Calculated properties

| compound | space group | case | method | result | lab value |
|---|---|---|---|---|---|
| O6 Pb2 Sn1 Ti1 | P4/mmm | - | PBEsol+U | hole effective mass (harmonic mean over directions) 0.476 m_e | - |
| Al1 Ga1 In1 N3 | Cm | +1.12% shear strain between [001] and [010] | GGA-PBE | calculated electronic band gap 1.0 eV | - |
| TiSi2C3 | P3m1 | at 10 GPa | GGA-PBEsol | V/N 10 Å³ per atom | - |
| Mg1 Sc7 | P-6m2 | - | GGA-PBE | calculated electronic band gap 0.0 eV | - |
| Ba1 F10 Ni3 Sr1 | C2/m | - | PBE+U | magnetic moment 0.0 μB/atom | - |
| SnPtS4 | - | sheet, +1% biaxial strain in its plane | HSE06 | electron affinity χ 4.7 eV | - |
| Al2 Ni1 | Fm-3m | - | r²SCAN | V/N 15 Å³ per atom | - |
| chromium nitride | I4/mmm | - | GGA-PBE | compression modulus 244 GPa | CrN (Pnma): bulk modulus 262 GPa (powder, 295 K, synchrotron XRD in a diamond-anvil cell) |